Calculated properties

SnSi2O6 [C222] (+1% strain applied along the [010] axis) was studied in DFT (PBEsol), where its average volume per atom equals 16.3 Å3/atom. Within GFN1-xTB (tight binding), the tin silicide SnSi7 [P3m1] (+3.6% strain applied along the [0001] axis) is found to have an average volume per atom of 23.5 Å3/atom. Within r2SCAN+D3(BJ), AuO2F6 [P-1] (remark: doubtful: two programs disagree under rev-vdW-DF2) is found to have an average volume per atom of 12.5 Å3/atom. In experiments on it, the volume is 13.06 Å³/atom (diffraction). Within DFT (r2SCAN), AgNiAl2 [Pmm2] (at 16 GPa) is found to have an average volume per atom of 12.9 Å3/atom. Within DFT (PBEsol), Cd2SSe [P3m1] (-1.5% (11-20) biaxial strain) is found to have an average volume per atom of 26.1 Å3/atom. Within SevenNet-0 (machine-learned potential), LiLu2Pt [Fm-3m] is found to have an average volume per atom of 20.4 Å3/atom. In7P5As2 [Imm2] (Imm2 atomic arrangement with 43% mixed pairs) was studied in PET-OMat-S (machine-learned potential), where its average volume per atom equals 27.3 Å3/atom. Within DFT (PBE), the lanthanum yttrium lutetium oxide LaYLu2O6 [Pm] is found to have an average volume per atom of 14.2 Å3/atom. Within DFT (PBE), the nickel arsenide NiAs2 [Fm-3m] (+1.5% strain applied along the [110] axis) is found to have an average volume per atom of 16.9 Å3/atom. Measurements on unstrained NiAs2 (Pnnm) find a volume of 16.29 Å³/atom (diffraction). Within DFT (PBEsol), In2GeSiO7 [Cm] (-1% (001) biaxial strain) is found to have an average volume per atom of 12.3 Å3/atom. the calcium lanthanum ruthenium oxide CaLaRu2O6 [Fm-3m] was studied in DFT (PBE), where its average volume per atom equals 12.3 Å3/atom. Within PET-OMat-S (machine-learned potential), ZrTaCSi [R3m] is found to have an average volume per atom of 15.1 Å3/atom.